{"formula": "cubic GaAs", "experimental value": "bulk modulus = 74.8 GPa", "xc": "GFN1-xTB (tight binding)", "bulk modulus B_0 [GPa]": 56}
{"formula": "Na4BaS2Cl2", "sg": "P4/mmm", "xc": "PBEsol", "bulk modulus B_0 [GPa]": 23}
{"formula": "Sb", "sg": "Pm-3m", "experimental value": "Sb (R-3m): bulk modulus = 38.3 GPa (298 K)", "xc": "MACE-MPA-0 (machine-learned potential)", "bulk modulus B_0 [GPa]": 47}
{"formula": "CSi7", "sg": "Pm", "xc": "PET-OMat-S (machine-learned potential)", "bulk modulus B_0 [GPa]": 99}
{"formula": "α-PbO2", "sg": "Pbcn", "experimental value": "bulk modulus = 141 GPa (II)", "xc": "optB88-vdW", "remark": "doubtful: it relaxed to a cell whose proportions differ from the given one's by over 8%", "bulk modulus B_0 [GPa]": 81}
{"formula": "GaAlAsSb", "sg": "P3m1", "xc": "LDA", "bulk modulus B_0 [GPa]": 64}
{"formula": "L10 NiCu", "sg": "P4/mmm", "xc": "MACE-MPA-0 (machine-learned potential)", "bulk modulus B_0 [GPa]": 152}
{"formula": "HfZrNbN3", "sg": "P3m1", "xc": "PET-MAD-S 1.6 (machine-learned potential)", "bulk modulus B_0 [GPa]": 222}
{"formula": "Mg2Cu3O5", "sg": "R3m", "xc": "SevenNet-0 (machine-learned potential)", "bulk modulus B_0 [GPa]": 115}
{"formula": "cubic perovskite KPbBr3", "xc": "PBEsol", "bulk modulus B_0 [GPa]": 22}
{"formula": "BaCaHf2O6", "sg": "P4mm", "case": "P4mm order with 67% unlike pairs", "xc": "MACE-MPA-0 (machine-learned potential)", "remark": "doubtful: the cell is unstable against strain in DFT", "bulk modulus B_0 [GPa]": 142}
{"formula": "W", "sg": "Im-3m", "experimental value": "bulk modulus = 308 GPa (bcc)", "xc": "PBEsol", "bulk modulus B_0 [GPa]": 327}
{"formula": "KZn4PO3", "sg": "P-6m2", "xc": "MACE-MPA-0 (machine-learned potential)", "bulk modulus B_0 [GPa]": 67}
{"formula": "4H-SiC", "sg": "P63mc", "experimental value": "bulk modulus = 220 GPa (4H, 300 K)", "xc": "PBEsol", "bulk modulus B_0 [GPa]": 222}
{"formula": "NaCu2", "sg": "Fd-3m", "case": "in the unit cell of NaPt2", "xc": "PBEsol", "bulk modulus B_0 [GPa]": 32}
{"formula": "Ga3AlSb2As2", "sg": "P3m1", "xc": "PET-OMat-S (machine-learned potential)", "bulk modulus B_0 [GPa]": 50}
{"formula": "KLuF4", "sg": "R-3m", "xc": "PBEsol", "bulk modulus B_0 [GPa]": 61}
{"formula": "3R-WSe2", "experimental value": "WSe2 (P63/mmc): bulk modulus = 72 GPa", "xc": "GFN1-xTB (tight binding)", "remark": "doubtful: it relaxed to a cell whose proportions differ from the given one's by over 8%", "bulk modulus B_0 [GPa]": 54}
{"formula": "VFe3N", "sg": "Pm-3m", "xc": "SevenNet-l3i5 (machine-learned potential)", "bulk modulus B_0 [GPa]": 151}
{"formula": "TiSiO4", "sg": "Cmmm", "xc": "PBE", "bulk modulus B_0 [GPa]": 236}
{"formula": "Ga8Te2Se3S3", "sg": "P3m1", "xc": "PET-OMat-S+D3(BJ) (machine-learned potential)", "bulk modulus B_0 [GPa]": 31}
{"formula": "Mo", "sg": "Im-3m", "experimental value": "bulk modulus = 259.77 GPa (cubic, 298 K)", "xc": "optB88-vdW", "bulk modulus B_0 [GPa]": 260}
{"formula": "WTaFe2", "sg": "Fm-3m", "xc": "r2SCAN", "bulk modulus B_0 [GPa]": 228}
{"formula": "zinc-blende GaP", "sg": "F-43m", "experimental value": "bulk modulus = 88.7 GPa", "xc": "PET-MAD-S 1.6 (machine-learned potential)", "bulk modulus B_0 [GPa]": 78}